{"compound": "B1 PuSb", "method": "DFT (PBEsol)", "net magnetic moment [μB/atom]": 2.51, "measured": "saturation moment per atom 0.34 μB (single crystal, 5 K, SQUID magnetization)"}
{"compound": "SrScP", "system": "(100) slab, about 10 Å thick (on the ordered crystal's own axes), with Zr for the outermost Sc", "method": "optB88-vdW", "density of states within about 0.2 eV of the Fermi level [states/eV per atom]": 1.041}